DFT results

TlCl2Br [Cm], pressurized to 1.5 GPa by SevenNet-l3i5+D3(BJ) (machine-learned potential) => volume 27.5 Å^3/atom
Pb2SSe [I41/amd] by HSE06 => volume 28.0 Å^3/atom
ordered Ga0.2Al0.8N [Imm2] by N12 => volume 10.3 Å^3/atom
Sb2InGaS6 [R3] by LDA => volume 22.3 Å^3/atom
LaLuCu2O2Se2 [P4mm] by r²SCAN+D3(BJ)-ATM => volume 16.7 Å^3/atom
ordered Si0.875Ge0.125 [P-43m] by Tersoff (force field) => volume 20.3 Å^3/atom
SrIrCuZn [R3m], ε_[1-100] = -0.5%, uniaxial by PBEsol => volume 20.7 Å^3/atom
NbTi3Sb2P2 [P3m1] by PBEsol => volume 17.7 Å^3/atom
Mg2ScAg [F-43m] by AM05+SOC => volume 19.7 Å^3/atom
rock-salt SrO [Fm-3m], +0.5% uniaxial strain along [110] by SG4 => volume 17.0 Å^3/atom [measured: unstrained SrO (Fm-3m): volume 14.99 Å³/atom (diffraction)]
CaMg2Zn3 [P4/mmm] by r2SCAN => volume 19.4 Å^3/atom
Ga2SbSe4 [I4/m] by LDA => volume 24.4 Å^3/atom
ZrAl3-type Pd3In [I4/mmm], under biaxial strain of +2% in the (100) plane by PBEsol => volume 15.9 Å^3/atom
Hg3PbS3Te [Pmn2_1] by r²SCAN+SOC => volume 28.4 Å^3/atom
Hf2PdAl3 [R-3m] by SCAN => volume 16.6 Å^3/atom
K2AcLaSe4 [P2/m] by r2SCAN => volume 33.6 Å^3/atom
V4FeCo5Al2 [I4/mmm] by r2SCAN => volume 11.8 Å^3/atom
Cu2SiS3 [Cmc21], -2% uniaxial strain along [100] by SevenNet-l3i5 (machine-learned potential) => volume 17.7 Å^3/atom
Ti2InC [P6_3/mmc], under biaxial strain of +2.4% in the (10-10) plane by r2SCAN => volume 15.6 Å^3/atom
ordered HgSe0.5Te0.5 [P3m1] by r²SCAN+SOC => volume 32.2 Å^3/atom
ordered Hf0.5Zr0.5RuSb [P-4m2] by rVV10 => volume 21.7 Å^3/atom
RbAgSe [P63/mmc] by r2SCAN => volume 29.7 Å^3/atom
MnOsAl [P4/nmm], ε_[100] = +1%, uniaxial by PBEsol => volume 12.5 Å^3/atom
CdLa2VO6 [R-3] by PBEsol => volume 12.9 Å^3/atom
ZnO2 [Pa-3], +1% biaxial strain in the (001) plane by PET-OMat-S (machine-learned potential) => volume 10.2 Å^3/atom
SrSnSeTe [Pmm2] by PBEsol => volume 32.0 Å^3/atom
HfTaNb2N4 [P4mm] by PET-OMat-S (machine-learned potential) => volume 11.1 Å^3/atom
RhAl3 [C2/c] by N12 => volume 14.4 Å^3/atom
diarsenic pentasulfide (As2S5) [Fdd2] by PBEsol => volume 27.2 Å^3/atom
Au3Cu2Sn [R32] by r²SCAN+SOC => volume 18.1 Å^3/atom
In4NSbAs2 [Pmm2] by r2SCAN => volume 26.0 Å^3/atom
Lu2O2Te [P-3m1] by PET-OMat-S (machine-learned potential) => volume 17.8 Å^3/atom